When Nb$_{2}$Pt in P4/nmm is calculated with TPSS, the density of states within about 0.2 eV of the Fermi energy is 0.820 states/eV per atom.
We ran DFT (PBEsol) on ScTi$_{2}$Al$_{4}$ in I4/mmm and found that its density of states within about 0.2 eV of the Fermi energy is 0.945 states/eV per atom, its Hill-averaged shear modulus G$_{H}$ is 69.06 GPa, its modulus of elasticity (Hill average) is 169.6 GPa, its elastic constant C$_{11}$ is 171.0 GPa, its elastic constant C$_{12}$ is 89.73 GPa and its elastic constant C$_{13}$ is 61.89 GPa.
When CaAlNbIr$_{2}$ in I$\bar{4}$m2 is calculated with r2SCAN meta-GGA, the density of states within about 0.2 eV of the Fermi energy is 0.753 states/eV per atom, the Drude ħω_p (rms average over x, y and z) is 3.514 eV, the ab-plane unscreened plasma frequency is 3.399 eV, the c-axis unscreened plasma energy is 3.732 eV, the orientation-averaged ρλ product is 14.81 10⁻¹⁶ Ω m² and the (ρλ)_ab is 15.93 10⁻¹⁶ Ω m².
When Nb$_{3}$W$_{2}$Al in P4/mmm (using the V$_{3}$W$_{2}$Al cell parameters) is calculated with DFT (PBEsol), the density of states within about 0.2 eV of the Fermi energy is 0.583 states/eV per atom, the Drude ħω_p (rms average over x, y and z) is 5.041 eV, the ab-plane unscreened plasma frequency is 5.016 eV, the c-axis unscreened plasma energy is 5.093 eV, the orientation-averaged ρλ product is 10.05 10⁻¹⁶ Ω m² and the (ρλ)_ab is 10.39 10⁻¹⁶ Ω m².
We ran PBEsol+SOC on rhombohedral LaFeO$_{3}$ (-1% strain applied along the [0001] axis) and found that its density of states within about 0.2 eV of the Fermi energy is 0.609 states/eV per atom, its largest on-site spin moment is 3.133 μB and its highest atom-resolved orbital moment m$_{L}$ in absolute value is 0.061 μB. When unstrained LaFeO3 (orthorhombic perovskite, Pnma) is measured, the ordered moment is 4.6 μB (for Fe).
We ran LDA+SOC on NbPdS2 in P-6m2 and found that its density of states within about 0.2 eV of the Fermi energy is 0.459 states/eV per atom and its mean Fermi speed is 3.760 10⁵ m/s.
We ran HSE06 hybrid DFT on Co$_{3}$ZnC in Pm$\bar{3}$m and found that its density of states within about 0.2 eV of the Fermi energy is 0.157 states/eV per atom, its spin polarization ratio near the Fermi energy is -27.89 % and its largest on-site spin moment is 1.964 μB.
When HfTiSe2Te2 in Pm (on the lattice of HfZrSe2Te2) is calculated with BEEF-vdW, the density of states within about 0.2 eV of the Fermi energy is 0.382 states/eV per atom.